Computed values

With r2SCAN, we obtain for BaSbO3 (space group No. 12) (remark: doubtful) an average electron effective mass of 0.27 m₀.

Calculations on TaWIr6 (space group No. 187) (-2% (0001) biaxial strain) with PBEsol yield a cell volume per atom of 14.1 A^3/atom.

Calculations on Si2H2Cl4 (space group No. 14) (under 4 GPa) with r²SCAN+rVV10 yield a lowest optical-branch frequency at the BZ center (negative for an imaginary mode) of 55.47 cm⁻¹.

Calculations on CoIrHf3Si4 (space group No. 8) with PBEsol yield a density of states N(E) averaged over approximately EF ± 0.2 eV of 0.523 states/eV per atom.

Calculations on CuAu-I ordered InGaAs2 (space group P-4m2) with SevenNet-l3i5 (machine-learned potential) yield a VRH shear modulus G of 25.76 GPa, an aggregate Young's modulus Y (VRH) of 66.49 GPa, an elastic constant C11 of 88.84 GPa, an elastic constant C12 of 28.91 GPa, an elastic constant C13 of 39.92 GPa and an elastic constant C33 of 81.14 GPa.

Calculations on HfGa2-type TiAl2 (+1.5% (001) biaxial strain, out-of-plane dimension fixed) with PET-OMAD-S (machine-learned potential) yield an energy relative to the unstrained structure of 5.319 meV/atom and an average in-plane stress (tensile positive) of 3.568 GPa.

In the lab, TiSe2 (1T, normal state (1x1x1), P-3m1) shows a band gap of 0.08 eV (300 K, ARPES). With HSEsol, we obtain for TiSe2 (titanium(IV) selenide) (space group No. 166) a calculated energy gap of 0.00 eV.

Calculations on Ta4ReTe10 (space group No. 8) with r²SCAN+rVV10 yield a density of states N(E) averaged over approximately EF ± 0.4 eV of 0.465 states/eV per atom.